Simulation summary

When Li$_5$NaTePo$_2$ (space group Imm2) is calculated with DFT (r2SCAN), the average distance d$_{avg}$ from Li to the 4 nearest atoms is 2.924 angstrom.

We ran BEEF-vdW on AgLi (space group R-3m) and found that its density of states N(E) averaged over approximately E$_F$ ± 0.2 eV is 0.333 states/eV per atom and its mean Fermi speed is 10.27 10⁵ m/s.

When Sc2Se3 (space group R-3) is calculated with PET-OMAD-S (machine-learned potential), the C$_{44}$ is 32.74 GPa, the Hill-averaged Poisson ratio is 0.213, the longitudinal wave velocity of the polycrystalline aggregate is 4.384 km s⁻¹, the v$_t$ (polycrystal) is 2.648 km s⁻¹ and the Debye temperature from elastic constants is 303.1 K.

When Mg2Si2PSbAs2 (space group C2) (+3% biaxial strain in the (001) plane, other dimensions held) is calculated with DFT (r2SCAN) (remark: doubtful), the low-frequency dielectric constant is 12.

We ran DFT (r2SCAN) on Zr$_3$Ca$_4$O$_{10}$ (space group I4/mmm) and found that its harmonic average of the effective mass of holes over crystal directions is 1.429 mₑ.

When CuScY (space group I4mm) is calculated with DFT (r2SCAN) (remark: doubtful), the c-axis ρ$_e$-ph at 300 K is 179.6 micro-ohm cm.

In experiments on unstrained SnAu (P63/mmc), the volume is 22.35 Å³/atom (diffraction). When yuanjiangite (SnAu) (+0.5% strain applied along the [11-20] axis) is calculated with PET-OMat-S (machine-learned potential), the cell volume per atom is 24 A^3/atom.

Measurements on unstrained Sn (I41/amd) find a band gap of 0 eV (a metal, no gap). When β-Sn (space group I4$_1$/amd) (+1.5% strain applied along the [110] axis) is calculated with HISS+SOC, the calculated bandgap energy is 0.0 eV.

When TiHfN$_2$S (space group I4mm) (under biaxial strain of +1% in the (001) plane) is calculated with DFT (PBEsol), the lowest optical phonon frequency at Γ (imaginary shown as negative) is 66.04 cm^-1.

When HgZn4Te5 (space group I-4m2) (at 4 GPa) is calculated with DFT (r2SCAN), the lowest optical phonon frequency at Γ (imaginary shown as negative) is 17.10 cm^-1.

When AgRhSe2 (space group R-3m) is calculated with DFT (r2SCAN), the heat of formation is -0.3 eV/atom.

We ran DFT (PBEsol) on CaMgSe$_2$ (space group R3m) and found that its calculated lowest direct band-gap energy E$_{dir}$ is 2.541 eV.